Calculated properties

Mg2Cu (I4/mcm); DFT-r2SCAN; volume: 17.8 Å³ per atom [lab value: Mg2Cu (Fddd): volume 18.22 Å³/atom (diffraction)]
PbCdF4 (I41/amd); DFT-r2SCAN; calculated least direct gap: 4.53 eV
AgMgAlF6 (Imma); DFT-HSE06; calculated least direct gap: 4.97 eV
BiMn5Te8 (P3m1); DFT-HSE06; calculated band gap: 0.92 eV
Cs2AgNbS4 (I-4); DFT-HSE06; calculated least direct gap: 2.35 eV
La3In (P63/mmc); DFT-r2SCAN (remark: the magnetic order is undecided); net magnetic moment: 0.17 μB per atom
Na2BeB2O5 (C2/c); DFT-PBEsol; volume: 10.4 Å³ per atom [lab value: volume 10.51 Å³/atom (293 K, diffraction)]
rhombohedral V2O3; DFT-PBE; net magnetic moment: 0.00 μB per atom
EuYCo2O6 (Pmc21); DFT-r2SCAN; density: 7.24 g/cm³; energy above competing phases: 2 meV/atom; cohesive energy: 5.71 eV/atom
K7CaYFe (R-3m); DFT-r2SCAN; density: 1.33 g/cm³; energy above competing phases: 82 meV/atom; cohesive energy: 1.60 eV/atom
MnCoAl2 (I4/mmm); DFT-PBE; volume: 12.5 Å³ per atom
antifluorite Na2O; DFT-HSE06; formation energy: -1.20 eV per atom [lab value: formation enthalpy -415.9 kJ/mol (298 K)]
Ir2BeZn (P4/mmm); DFT-r2SCAN; net magnetic moment: 0.00 μB per atom
K2MnVBr6 (P21/c); r2SCAN+U; density: 3.82 g/cm³; energy above competing phases: 29 meV/atom
CsAgF5 (P21); DFT-PBEsol; density: 4.14 g/cm³; states at Fermi level: 0.20 per eV per atom
EuGeTaO6 (P312); DFT-PBEsol; energy to lift an f electron into the empty bands, in the Hubbard-I limit: 8.3 eV